DFT results

HSEsol predicts that Nb6AlSn (space group Pm-3) has a mean atomic volume of 17.4 A^3/atom. PET-MAD-S 1.6 (machine-learned potential) gives KNbO3 (space group Amm2) a mean atomic volume of 13.1 A^3/atom. Measurements on it find a volume of 12.94 Å³/atom (diffraction). HSE06 predicts that trigonal Na2ThAs2 (space group No. 164) (-1.2% (11-20) biaxial strain) has an out-of-plane strain ε_⊥ for the (11-20) orientation of 0.705 %. r2SCAN predicts that trigonal Cd7ZnTe8 (space group No. 156) has a mean atomic volume of 34.4 A^3/atom. SevenNet-0 (machine-learned potential) gives trigonal GaAl5SbAs5 (space group No. 156) (-4.5% (0001) biaxial strain) an E_strained − E_unstrained of 40.25 meV atom⁻¹ and an average in-plane normal stress (+ tensile, − compressive) of -6.038 GPa. PBEsol predicts that tetragonal FeCo2Ga3 (space group No. 123) has a unit-cell edge length a of 2.843 Å, a c of 8.519 Å, a ρ_calc of 9.232 g cm⁻³ and a mean nearest-neighbour distance of 2.454 Å. PET-OMAD-S+D3(BJ) (machine-learned potential) gives In2AlP2As (space group I-4m2) (+1.6% biaxial strain in the (001) plane) a mean atomic volume of 24.0 A^3/atom. CAM-B3LYP gives monoclinic Li3ClIBr (space group No. 9) (remark: doubtful: it includes the strain energy of another functional's geometry) a mixing enthalpy with respect to Imm2 Li3ClI2 and Imm2 Li3ClBr2 of 4.474 meV atom⁻¹.